Simulation summary

formula	space group	system	functional	remark	result	experimental value
Ga₂Al₂P₃As	No. 8	-	DFT (r2SCAN)	-	ε_s 10.8	-
Si₄H	-	free-standing 2D crystal, outermost H replaced by Cl	DFT-PBEsol	-	ionisation energy 5.46 eV	-
Ca-Cd compound CaCd₃	No. 221	(111) surface plane, 5.3 Å thin film	DFT-PBEsol	-	electron work function 3.62 eV	-
Nb₂SeS₃Br₄	No. 8	free-standing 2D crystal, layer count 3	PBE+D3(BJ)	-	cleaving energy 0.30 J/m2	-
eta2-AlCu	C2/m	neutral Cu vacancy (site 2 of 3), 30-atom cell, Cu-rich	DFT (LDA)	doubtful: it includes the strain energy of another functional's geometry	ΔE_f 1.25 eV	-
(111)-oriented antifluorite dimagnesium plumbide surface	-	12.0 Å thin film	DFT-PBEsol	-	DOS within ~0.2 eV of E_F 0.078 states/eV per atom	-
LaSO	Cmce	-	DFT (r2SCAN)	-	lattice constant a 13.25 Å; b-axis length 5.944 Å; c lattice constant 5.939 Å; theoretical density 5.309 g/cm^3; average nearest-neighbour interatomic distance 2.289 Å; shortest interatomic distance d_min 2.093 Å	a = 13.215, b = 5.943, c = 5.938 Å (diffraction, on the paper's own axes)
Ir-Cu-Al compound IrCu₆Al	No. 123	-	LDA (VWN)	-	DOS within ~0.4 eV of E_F 0.356 states/eV per atom	-